First-principles data

* La4SnSe3 (space group I4/mmm): r²SCAN+D3(BJ) calculated bandgap 0.00 eV
* Hf2PtNiGe2 (space group R3m): GW (G0W0@r²SCAN) calculated bandgap 1.23 eV
* MgAg2SnTe4 (space group I-42m): HSE06 calculated bandgap 0.81 eV
* Mo2PtNi (space group Pmm2): HSE12s calculated bandgap 0.00 eV
* Li6OTe2 (space group P-3m1): SOGGA11-X calculated bandgap 3.88 eV
* W2TiSiC4 (space group P3m1), +2% biaxial strain in the (0001) plane, other dimensions held: HSE06 calculated bandgap 0.00 eV
* cubic BAs (space group F-43m), +2% biaxial strain in the (110) plane, other dimensions held: PBEsol calculated bandgap 0.97 eV [observed: unstrained BAs (zincblende, F-43m): band gap = 1.83 eV (single crystal, UV-Vis transmission)]
* MgYSn2 (space group I4/mmm): optB88-vdW calculated bandgap 0.00 eV
* double perovskite strontium aluminum niobate, +2% biaxial strain in the (001) plane: TASK calculated bandgap 3.80 eV
* HgAlTlSnBr4 (space group Cm): HSE06 calculated bandgap 0.82 eV
* Hf8Pd (space group I4/mmm), at 3 GPa: r²SCAN+SOC calculated bandgap 0.00 eV
* In2Al3As3P2 (space group R3m), +1% biaxial strain in the (0001) plane: RS-DDH calculated bandgap 1.95 eV
* Ti2W2C3 (space group Imm2): HSE06 calculated bandgap 0.00 eV
* CrRu2Sn (space group R-3m): PBEsol+SOC calculated bandgap 0.00 eV
* NiCu3Ag2 (space group P-3m1), -1% uniaxial strain along [0001]: OFR2 calculated bandgap 0.00 eV
* CsKNb2O6 (space group R3m): r²SCAN calculated bandgap 3.23 eV